Computed values

We ran DFT-LDA on Pb2SSe (P4/nmm, No. 129) ((001)-plane biaxial strain: +1.5%) and found that its atomic volume is 27 Å³ per atom.
When Li2NiAlO4 (C2/m, No. 12) (+1.5% (001) biaxial strain, out-of-plane dimension fixed) is calculated with GGA-PBE, the DOS within ~0.2 eV of EF is 0.214 states/eV per atom, the electron spin polarization in an energy window around EF is 99.99 % and the maximum spin magnetic moment on a single atom is 0.772 μ_B.
We ran DFT-LDA on Ca2ZrGeO6 (Amm2) (remark: doubtful: it includes the strain energy of another functional's geometry) and found that its ΔEf is -3.1 eV/atom.
We ran GGA-PBEsol on Ba3Mo2O7 (I4/mmm) and found that its ρ is 6.915 g cm⁻³, its mean nearest-neighbor separation is 2.189 Å, its unit-cell edge length a is 4.022 Å, its unit cell dimension c is 21.25 Å and its avg. NN distance at the Mo site (6 neighbors) is 2.011 Å.
We ran GGA-PBEsol on Pt2NCl (P-4m2, No. 115) ((001)-plane biaxial strain: -1.6%) (remark: without LO-TO splitting) and found that its ω_max(Γ) is 745 1/cm.
We ran GGA-PBEsol on body-centered cubic W and found that its elastic constant C44 is 151.4 GPa, its VRH Poisson's ratio is 0.292, its speed of sound (longitudinal, polycrystalline) is 5.250 km s⁻¹, its transverse elastic wave velocity in the polycrystal is 2.846 km s⁻¹ and its θD from the mean sound velocity is 377.4 K. In the lab, it shows a C44 of 151 GPa (bcc, single crystal, 298 K), a Poisson's ratio of 0.28 (bulk), a longitudinal speed of sound of 5.22 km/s (polycrystal, 295 K), a transverse speed of sound of 2.88 km/s and a Debye temperature of 400 K (bcc).
We ran GGA-PBEsol on Pb3Ge2Se5 (R-3m) (at 0.5 GPa) and found that its atomic volume is 25 Å³ per atom.
We ran AM05 on MgPb2TeO6 (Fm-3m, No. 225) and found that its electron effective mass is 0.47 mₑ.
When ScB7N8 (Amm2) is calculated with GLLB-SC, the computed band gap Eg is 3.9 eV.
We ran GGA-PBEsol on Ag2TaNbO6 (R3, No. 146) ((0001)-plane biaxial strain: -1.5%) and found that its energy relative to the unstrained structure is 4.351 meV atom⁻¹ and its average of the two in-plane principal stresses (tension taken as positive) is -3.820 GPa.
When Si8C3Ge5 (Cm) (+2.4% biaxial strain in the (001) plane) is calculated with MS2, the DOS within ~0.4 eV of EF is 0.107 states/eV per atom.
We ran MACE-MPA-0 (machine-learned potential) on MnSnO4 (Cmmm, No. 65) (remark: without LO-TO splitting) and found that its ω_max(Γ) is 662 1/cm.
We ran PW91 on AuVO2 (R-3m, No. 166) (remark: doubtful: it relaxed to a cell whose proportions differ from the given one's by over 8%) and found that its atomic volume is 14 Å³ per atom.
When NbRu2Pt (Fm-3m, No. 225) is calculated with PET-MAD-S 1.6 (machine-learned potential) (remark: without LO-TO splitting), the ω_max(Γ) is 157 1/cm.
When WVSeTe3 (P3m1, No. 156) (+2.4% (0001) biaxial strain, out-of-plane dimension fixed) is calculated with optB88-vdW, the net magnetic moment μ is 0.2 μB per atom.
We ran LAK on Hf2Zr3O10 (R-3m, No. 166) (uniaxially strained by -2% along [0001]) and found that its mh* (harmonic average over directions) is 0.725 mₑ.